- intermetallic SrNiCuAu (space group Pm), biaxially strained by -0.5% in the (100) plane: PET-OMat-S (machine-learned potential) cell volume per atom 21 Å³ per atom
- ZnMnGe (zinc manganese germanide) (space group P4/nmm): r²SCAN (remark: not the ground state; doubtful) cell volume per atom 16 Å³ per atom
- AgCuHgGeSe4 (space group Ama2), -2.4% [100] uniaxial strain: CHGNet 0.3.0 (machine-learned potential) cell volume per atom 26 Å³ per atom
- Ti4HfSiN2 (space group P-6m2): PET-OMat-S (machine-learned potential) cell volume per atom 14 Å³ per atom
- SiP4Se7 (space group P-3m1): r²SCAN+rVV10 cell volume per atom 21 Å³ per atom
- intermetallic FePt3Ni12 (space group P4/mmm): EAM (force field) cell volume per atom 11 Å³ per atom
- intermetallic Pt5Au (space group Cmmm): PBEsol cell volume per atom 15 Å³ per atom
- Sr3CaNi4O8 (space group Pm): rigid-ion Morse (force field) cell volume per atom 13 Å³ per atom
- intermetallic AuMgBi (space group P3m1): OFR2 cell volume per atom 23 Å³ per atom
- Ba3Nb2SnO9 (space group P-3m1), -1% biaxial strain in the (10-10) plane: SevenNet-0 (machine-learned potential) cell volume per atom 14 Å³ per atom
- MoSiC2 (space group R3m): r²SCAN cell volume per atom 12 Å³ per atom
- Na2TlBr3 (sodium thallium bromide) (space group Immm): PBEsol cell volume per atom 30 Å³ per atom
- CaAuSb (calcium gold antimonide) (space group P63mc): PET-OMat-S (machine-learned potential) cell volume per atom 25 Å³ per atom [lab value: CaAuSb (P63/mmc): volume 23.85 Å³/atom (diffraction)]
- CsGeBiI6 (space group P312): r²SCAN cell volume per atom 52 Å³ per atom
- ZrHf2TaSi4 (space group Pmmm): PBEsol cell volume per atom 17 Å³ per atom
- intermetallic Fe4PtPd (space group F-43m), -1% [001] uniaxial strain: PBEsol cell volume per atom 12 Å³ per atom
- MgSc4Ag2Zn (space group R-3m): r²SCAN+D3(BJ) cell volume per atom 20 Å³ per atom
- intermetallic Sr2Au6Pb (space group Fm-3m): PBEsol cell volume per atom 24 Å³ per atom
- ordered Mg0.5Hg0.5Te (space group Aem2): LDA cell volume per atom 33 Å³ per atom
- fluorite-type PbO2: LDA cell volume per atom 12 Å³ per atom [lab value: PbO2 (P42/mnm): volume 13.88 Å³/atom (diffraction)]
- intermetallic TaW4Cr4 (space group I4/mmm), biaxially strained by +2% in the (001) plane: MACE-MPA-0 (machine-learned potential) cell volume per atom 15 Å³ per atom
- BaCaSn2O6 (barium calcium tin oxide) (space group P4/mmm): SevenNet-0 (machine-learned potential) cell volume per atom 14 Å³ per atom
- Cd2Hg4S3Se3 (space group Cm): WC cell volume per atom 27 Å³ per atom
- GaScO3 (space group R3m): PBEsol cell volume per atom 12 Å³ per atom